DFT results

Compound; Space group; System; Functional; Remark; Result; experiment
GeCSi6; Cm; -; optB88-vdW; -; volume 19 Å³/atom; -
ordered SrZr0.5Ti0.5O3; No. 123; -; AM05; -; calculated band gap 1.8 eV; -
NiFe; No. 166; under uniaxial strain of +2% in the [11-20] direction; PBE; -; "density of states within about 0.2 eV of the Fermi level 0.907 states/eV per atom; mean Fermi velocity 3.421 10⁵ m/s; spin polarisation near the Fermi level -48.36 %; largest spin moment on one atom 2.409 μB"; unstrained NiFe (alloy, Fm-3m): ordered moment 2.6 μB (for Fe, neutron diffuse scattering)
ZnSiN2; No. 156; (0001) in-plane biaxial strain of +3.6%; PBEsol; -; lowest optical phonon at the zone centre (negative if imaginary) 166.5 cm⁻¹; -
Cs2PtCl6; Fm-3m; +0.75% uniaxial strain along [001]; SevenNet-l3i5 (machine-learned potential); -; "energy relative to the unstrained cell 0.051 meV/atom; uniaxial stress, positive in tension 0.068 GPa"; -
C15 LaNi2; No. 227; -; r2SCAN; -; density of states within about 0.2 eV of the Fermi level 0.549 states/eV per atom; -
CuBr; No. 186; in the unit cell of CuCl; PBEsol; -; calculated band gap 0.8 eV; unstrained CuBr (cubic, F-43m): band gap 2.94 eV (300 K, direct)
rutile-type IrO2; -; (001) in-plane biaxial strain of -1.5%; vdW-DF-C09; -; "density of states within about 0.2 eV of the Fermi level 0.456 states/eV per atom; energy relative to the unstrained cell 7.356 meV/atom; mean in-plane stress, positive in tension -7.734 GPa"; -
MgSnO2; No. 156; in the unit cell of MgZnO2; LDA; -; density of states within about 0.4 eV of the Fermi level 0.161 states/eV per atom; -
FeSeO4; No. 63; -; r2SCAN; not the ground state; "density of states within about 0.4 eV of the Fermi level 0.210 states/eV per atom; spin polarisation near the Fermi level 57.07 %; largest spin moment on one atom 3.259 μB"; -
Ga2CS; P3m1; -; rSCAN; -; calculated band gap 1.5 eV; -
CoAg3Cu2; No. 99; under an applied pressure of 4.5 GPa; PBE; -; "density of states within about 0.2 eV of the Fermi level 0.717 states/eV per atom; spin polarisation near the Fermi level -58.15 %; largest spin moment on one atom 1.613 μB"; -